Task: estimate the PBEsol result for Y6Ir3CoNi2Zn3 (space group Imm2) (-2.25% uniaxial strain along [001]).
Answer: electronic density of states near the Fermi level (within about 0.4 eV) 0.686 states/eV per atom, strain-induced change in total energy 3.545 meV/atom and applied uniaxial stress (σ > 0 for tension) -2.633 GPa

Task: estimate the r2SCAN result for rock-salt InP (under biaxial strain of -1% in the (001) plane).
Answer: calculated band gap 0.00 eV
Measurements on unstrained InP (zincblende, F-43m) find a band gap of 1.34 eV (298 K, direct).

Task: estimate the v2-sregTM result for HfTiRhAg3 (space group P4mm, No. 99).
Answer: reflectivity at 589 nm 50.69 %, real part of the complex refractive index at 589 nm 3.204, k (589 nm) 2.884, real part of the complex refractive index at 193 nm 1.330 and k (193 nm) 2.383

Q: What does PET-OMat-S (machine-learned potential) give for Ti2Nb3Co5 (space group P4/mmm)?
A: The lowest optical phonon frequency at Γ (imaginary shown as negative) is 57.48 cm^-1.

Q: What does TM give for Pb5S2SeTe2 (space group I4mm, No. 107) (under an applied pressure of 2 GPa)?
A: The atomic volume is 28.8 A^3/atom.

Q: What does PBEsol give for Ti3Ni4 (space group R-3, No. 148) (under an applied pressure of 6 GPa)?
A: The atomic volume is 12.3 A^3/atom.
Experimentally, Ti3Ni4 (R-3) at ambient pressure has a volume of 13.03 Å³/atom (293 K, diffraction).

Q: What does TM give for La2YBiTe2 (space group Imm2, No. 44) (-1.2% strain applied along the [001] axis)?
A: The calculated band gap is 0.00 eV.

Q: What does WC give for LaY4 (space group I4/m, No. 87)?
A: The calculated band gap is 0.00 eV.

Task: estimate the PBEsol result for MgZn5S4Te2 (space group R3, No. 146).
Answer: atomic volume 22.6 A^3/atom

Task: estimate the PBEsol result for CrWF6 (space group R-3, No. 148).
Answer: formation energy per atom -2.19 eV/atom

Q: What does WC give for Co2Pb5 (space group R-3m)?
A: The electronic density of states near the Fermi level (within about 0.2 eV) is 0.730 states/eV per atom.

Q: What does Stillinger-Weber (force field) give for Cd6S2Se3Te (space group Pm, No. 6)?
A: The Voigt–Reuss–Hill shear modulus is 31.19 GPa, the modulus of elasticity (Hill average) is 78.36 GPa, the Poisson's ratio νH in the Hill approximation is 0.256, the isotropic aggregate VP is 4.153 km/s, the shear sound speed (polycrystalline) is 2.377 km/s and the Debye temperature from elastic constants is 260.0 K.

Task: estimate the HSE12 result for Ni12AlAgCu2 (space group P-1, No. 2) (under biaxial strain of +3% in the (010) plane).
Answer: calculated band gap 0.00 eV

Q: What does MACE-MPA-0 (machine-learned potential) give for Hf5Ga2C3 (space group R-3m, No. 166) ((10-10)-plane biaxial strain: +1.6%, cell clamped out of plane)?
A: The strain-induced change in total energy is 7.623 meV/atom and the direction-averaged in-plane stress σip (positive for tension) is 4.701 GPa.

Task: estimate the LDA result for KRb3Li4Te4 (space group I4mm) (-1.5% biaxial strain in the (001) plane, other dimensions held).
Answer: calculated minimum direct band gap 2.498 eV

Task: estimate the HSE06 result for TiRh4Zn2Ge (space group P4/mmm, No. 123) (ordering with P4/mmm symmetry, 33% of pairs unlike).
Answer: electronic density of states near the Fermi level (within about 0.4 eV) 0.206 states/eV per atom